Computed values

Task: estimate the DFT (PBE) result for hexagonal CrN [P-6m2, hexagonal] (+1.2% biaxial strain in the (11-20) plane).
Answer: strain normal to the (11-20) plane -0.545 %

Task: estimate the DFT (PBE) result for monoclinic CaZn3O4 [Pm, monoclinic].
Answer: lowest optical phonon at the zone centre (negative if imaginary) 84.71 cm⁻¹

Task: estimate the PET-OMAD-S (machine-learned potential) result for tetragonal HfTiN2 [P4/mmm, tetragonal] (+2% biaxial strain in the (001) plane) (remark: without LO-TO splitting).
Answer: highest zone-center phonon 587 cm⁻¹

Q: What does MS2 give for trigonal Ga6SbAs5 [P3m1, trigonal] (+4.5% biaxial strain in the (11-20) plane)?
A: The energy relative to the unstrained cell is 40.73 meV/atom and the mean in-plane stress, positive in tension is 5.846 GPa.

Q: What does PBE+D3(BJ) give for monoclinic Pt3S2Se4 [C2/m, monoclinic] (remark: doubtful)?
A: The density of states within about 0.2 eV of the Fermi level is 0.144 states/eV per atom.

Q: What does MACE-MPA-0 (machine-learned potential) give for cubic AgAlGe [F-43m, cubic]?
A: The lowest optical phonon at the zone centre (negative if imaginary) is 103.7 cm⁻¹.

Q: What does HSE06@PBE give for tetragonal LaAgOS [P4/nmm, tetragonal]?
A: The calculated band gap is 2.39 eV.

Q: What does DFT (PBE) give for β-Li3Sb (+2.4% biaxial strain in the (111) plane, other dimensions held)?
A: The lowest optical phonon at the zone centre (negative if imaginary) is 140.3 cm⁻¹, the mean electronic relative permittivity is 10.34 and the long-wavelength refractive index (mean over directions) is 3.215.

Q: What does DFT (PBEsol) give for tetragonal TiPd2Cd [P4/mmm, tetragonal]?
A: The volume is 16.1 Å³ per atom.

Q: What does DFT (PBE) give for monoclinic Pb6SeTe5 [C2/m, monoclinic] (+2.4% biaxial strain in the (100) plane) (remark: doubtful)?
A: The hole mass (harmonic mean over directions) is 0.139 m_e.

Task: estimate the r2SCAN meta-GGA result for a sheet of VS2.
Answer: magnetic moment 0.33 μB per atom

Q: What does DFT (PBEsol) give for gamma-Nb5Si3?
A: The density is 7.146 g/cm³, the mean distance to the nearest neighbour is 2.594 Å, the lattice constant a is 7.508 Å, the lattice constant c is 5.224 Å and the mean distance from the Nb site to its first shell of neighbours is 2.930 Å.
Measurements on it find a density of 7.05 g/cm³ (hexagonal, stabilized by carbon, nitrogen and boron) and a = 7.505, c = 5.227 Å (Mn5Si3 type, Nowotny phase).

Q: What does Stillinger-Weber (force field) give for monoclinic Hg4SSe3 [Cm, monoclinic]?
A: The bulk modulus is 55 GPa.

Q: What does PW91 give for TaNbV2N4 [Pmm2] (+3% biaxial strain in the (001) plane, other dimensions held)?
A: The calculated band gap is 0.00 eV.

Task: estimate the DFT-LDA result for tetragonal SrCoSO2 [P4/mmm, tetragonal].
Answer: density of states within about 0.2 eV of the Fermi level 0.771 states/eV per atom, spin polarisation near the Fermi level -66.03 % and largest spin moment on one atom 1.601 μB

Q: What does HSE06 hybrid DFT give for 4H-Ge [P63/mmc] (+1% biaxial strain in the (0001) plane) (remark: doubtful: the step to a band edge, which was taken from another method's bands, may not hold here)?
A: The calculated band gap is 0.16 eV.

Q: What does rSCAN give for monoclinic SiGeAs2O [P21, monoclinic]?
A: The calculated smallest direct gap is 1.408 eV.

Q: What does SCAN give for rock-salt YN [Fm-3m]?
A: The volume is 14.6 Å³ per atom.
Experimentally, it has a volume of 14.50 Å³/atom (diffraction).

Q: What does PBEsol+D3 give for trigonal Zn2PCl [P3m1, trigonal]?
A: The calculated band gap is 0.00 eV.

Task: estimate the MACE-MPA-0 (machine-learned potential) result for rhombohedral Ba4PdO6 [R-3c, rhombohedral] (+2.4% biaxial strain in the (10-10) plane, other dimensions held).
Answer: energy relative to the unstrained cell 9.191 meV/atom and mean in-plane stress, positive in tension 3.043 GPa

Q: What does LAK give for orthorhombic CsSnClI2 [Pmmm, orthorhombic] (-1.5% uniaxial strain along [010])?
A: The calculated band gap is 2.04 eV.

Task: estimate the BLYP+D3(BJ) result for rhombohedral Ga4Se3S [R3m, rhombohedral] (-0.8% biaxial strain in the (0001) plane).
Answer: energy relative to the unstrained cell 0.916 meV/atom and mean in-plane stress, positive in tension -0.812 GPa

Q: What does DFT (PBEsol) give for monoclinic Al2PAs [Cm, monoclinic] (+1% uniaxial strain along [100], other dimensions held)?
A: The mean distance to the nearest neighbour is 2.398 Å, the shortest distance from Al to its first shell of neighbours is 2.375 Å and the longest distance from Al to its first shell of neighbours is 2.467 Å.

Task: estimate the r²SCAN+D3(BJ) result for monoclinic In2SeS [Pm, monoclinic].
Answer: volume 28.1 Å³ per atom

Task: estimate the DFT (PBE) result for trigonal In3PAsSb [P3m1, trigonal].
Answer: volume 30.8 Å³ per atom

Task: estimate the PET-OMat-S (machine-learned potential) result for monoclinic Ni4Cd3Ge3 [P2/m, monoclinic] (at 10 GPa).
Answer: volume 14.8 Å³ per atom

Task: estimate the PET-MAD-S 1.6 (machine-learned potential) result for InGa3Al2N6 [P3m1] (remark: without LO-TO splitting).
Answer: highest zone-center phonon 791 cm⁻¹

Q: What does r²SCAN+D3(BJ) give for LaAlTe3 [P3m1]?
A: The volume is 35.9 Å³ per atom.

Task: estimate the DFT (PBE) result for trigonal SnSi2C3 [P3m1, trigonal] (-2% biaxial strain in the (0001) plane).
Answer: volume 12.3 Å³ per atom

Q: What does DFT (PBEsol) give for orthorhombic Ba2Sn3 [Immm, orthorhombic]?
A: The longest distance from Ba to its first shell of neighbours is 4.278 Å.

Q: What does r2SCAN meta-GGA give for a sheet of CrSBr (+1.2% uniaxial strain in its plane, at right angles to a shortest lattice vector)?
A: The electron affinity is 5.64 eV.

Task: estimate the HSE06@PBE result for monoclinic SiO2 [Cc, monoclinic] (at 2 GPa).
Answer: calculated smallest direct gap 7.652 eV
As measured, SiO2 (P42/mnm) at ambient pressure has an optical gap of 8.75 eV (single crystal, 290 K, optical absorption threshold).